{"compound": "TiZrHfSe₆", "space_group": "P312", "method": "BEEF-vdW", "theoretical band gap [eV]": 0.16}
{"compound": "CaBaO₂", "space_group": "P6₃/mmc", "method": "HISS", "remark": "without LO-TO splitting", "highest zone-center phonon [cm⁻¹]": 522}
{"compound": "Al₂BiLaO₆", "space_group": "I4mm", "method": "r²SCAN", "density [g/cm³]": 7.540, "mean distance to the nearest neighbour [Å]": 1.999, "lattice constant a [Å]": 5.337, "lattice constant c [Å]": 7.698, "mean distance from Bi to its 4 nearest neighbours [Å]": 2.352, "mean distance from La to its 4 nearest neighbours [Å]": 2.619}
{"compound": "Al₂CuNiPt₂Ti₂", "space_group": "P4̄m2", "system": "-2% uniaxial strain along [001]", "method": "HSEsol", "volume [Å³ per atom]": 13.7}
{"compound": "CdScRbF₆", "space_group": "P312", "method": "PET-MAD-S 1.6 (machine-learned potential)", "volume [Å³ per atom]": 18.8}
{"compound": "CuCo₃NbTa", "space_group": "R3m", "system": "+3% biaxial strain in the (0001) plane", "method": "rev-vdW-DF2", "density of states within about 0.2 eV of the Fermi level [states/eV per atom]": 1.175, "energy relative to the unstrained cell [meV/atom]": 27.72, "mean in-plane stress, positive in tension [GPa]": 11.13}
{"compound": "Mo4W5", "space_group": "P-3m1", "system": "on the lattice of Ta4W5", "method": "rMS-RPBEl", "density of states within about 0.2 eV of the Fermi level [states/eV per atom]": 0.534}
{"compound": "Ag₂N₂C₂SO", "space_group": "Pm", "method": "r2SCAN+D3(BJ)", "remark": "doubtful", "hole mass (harmonic mean over directions) [m_e]": 0.811}
{"compound": "Ta3In", "space_group": "P4/mmm", "system": "+1.6% uniaxial strain along [001]", "method": "SCAN", "density of states within about 0.2 eV of the Fermi level [states/eV per atom]": 0.530, "mean Fermi velocity [10⁵ m/s]": 3.849}
{"compound": "SnZrHf₂Se₈", "space_group": "P3m1", "system": "+1.2% shear strain between [11-20] and [0001]", "method": "r2SCAN+D3(BJ)", "lowest optical phonon at the zone centre (negative if imaginary) [cm⁻¹]": 14.14}
{"compound": "Cu₂YLaSi₂", "space_group": "P3̄m1", "method": "rev-vdW-DF2", "remark": "doubtful: it includes the strain energy of another functional's geometry", "formation energy [eV per atom]": -0.65}
{"compound": "W2CuRuIr2Rh2", "space_group": "C222", "method": "MS2", "remark": "doubtful: it includes the strain energy of another functional's geometry", "formation energy [eV per atom]": -0.16}
{"compound": "ScSnIO6", "space_group": "P312", "method": "WC", "remark": "doubtful: it relaxed to a cell whose proportions differ from the given one's by over 8%; without LO-TO splitting", "highest zone-center phonon [cm⁻¹]": 620}
{"compound": "Fe₂Na₂OTe₂", "space_group": "I4/mmm", "system": "on the lattice of Na2Fe2OSe2", "method": "r²SCAN", "mean distance to the nearest neighbour [Å]": 2.378, "mean distance from the Te site to its 9 nearest neighbours [Å]": 2.878}
{"compound": "AgAlS2", "space_group": "P3m1", "system": "+1.5% biaxial strain in the (11-20) plane", "method": "DFT-LDA", "volume [Å³ per atom]": 17.9, "measured": "unstrained AgAlS2 (P3m1): volume 18.14 Å³/atom (diffraction)"}
{"compound": "GaSb (gallium antimonide)", "space_group": "R3̄m", "system": "+2% uniaxial strain along [0001]", "method": "AM05", "volume [Å³ per atom]": 29.3}
{"compound": "Zr₂SbS", "space_group": "R3m", "system": "on the lattice of Ti2SbS", "method": "OFR2", "theoretical band gap [eV]": 0.00}
{"compound": "Na₂RbCsS₂", "space_group": "P4mm", "method": "SOGGA11", "shear modulus (Hill average) [GPa]": 4.90, "Young's modulus (Hill average) [GPa]": 12.59, "elastic constant C11 [GPa]": 28.66, "elastic constant C12 [GPa]": 0.18, "elastic constant C13 [GPa]": 7.31}
{"compound": "TiTaCr4", "space_group": "F-43m", "system": "-1% biaxial strain in the (110) plane", "method": "GGA-PBEsol", "volume [Å³ per atom]": 13.1}
{"compound": "K₃CsCl₄", "space_group": "Cmmm", "system": "+1.5% biaxial strain in the (010) plane", "method": "HSE", "lattice constant a [Å]": 9.408, "lattice constant b [Å]": 13.01, "lattice constant c [Å]": 4.679, "density [g/cm³]": 2.273, "mean distance to the nearest neighbour [Å]": 3.212, "shortest distance from Cl to its first shell of neighbours [Å]": 3.136}
{"compound": "CuNiY₂C", "space_group": "P4/mmm", "method": "HSE", "formation energy [eV per atom]": -0.32}
{"compound": "AlB2", "space_group": "P6/mmm", "system": "+1% uniaxial strain along [0001]", "method": "HSE", "theoretical band gap [eV]": 0.00}
{"compound": "MoFr₂OI₅", "space_group": "I4mm", "method": "GGA-PBEsol", "remark": "not the ground state", "magnetic moment [μB per atom]": 0.11}
{"compound": "Hg₄Mg₂Se₃S₃", "space_group": "P1", "method": "GGA-PBEsol", "remark": "doubtful: it relaxed to a cell whose proportions differ from the given one's by over 8%", "longitudinal speed of sound in a polycrystal [km/s]": 3.428, "transverse speed of sound in a polycrystal [km/s]": 1.553, "elastic Debye temperature [K]": 175.9}
{"compound": "zinc-blende ZnSe", "system": "+1% uniaxial strain along [110], other dimensions held", "method": "HSE12s", "theoretical smallest direct gap [eV]": 2.555, "measured": "unstrained ZnSe (F-43m): band gap 2.69 eV (direct)"}
{"compound": "cubic perovskite strontium metasilicate", "system": "+3% uniaxial strain along [110]", "method": "MACE-MPA-0+D3(BJ) (machine-learned potential)", "volume [Å³ per atom]": 10.1, "measured": "unstrained SrSiO3 (C2/c): volume 14.87 Å³/atom (293 K, diffraction)"}
{"compound": "BiAg₄K₂As", "space_group": "Pmm2", "method": "HSE", "remark": "without LO-TO splitting", "highest zone-center phonon [cm⁻¹]": 165}
{"compound": "ScAsO₃", "space_group": "R3m", "method": "r2SCAN+D3(BJ)-ATM", "formation energy [eV per atom]": -2.56}
{"compound": "Ga₆Ag₂SrBa", "space_group": "Amm2", "method": "MACE-MPA-0 (machine-learned potential)", "bulk modulus [GPa]": 44}
{"compound": "Nb₅V₃", "space_group": "P4/mmm", "method": "r2SCAN+rVV10+SOC", "density of states within about 0.2 eV of the Fermi level [states/eV per atom]": 1.590}
{"compound": "Ga₂SeTe₂", "space_group": "Imm2", "system": "at 4 GPa", "method": "HISS", "theoretical band gap [eV]": 1.89, "measured": "Ga2SeTe2 (defect zincblende, vacancies without long-range order, F-43m) at ambient pressure: band gap 1.27 eV (optical transmission and reflectance)"}
{"compound": "GaAuYLi", "space_group": "F4̄3m", "method": "rSCAN", "density of states within about 0.2 eV of the Fermi level [states/eV per atom]": 0.493}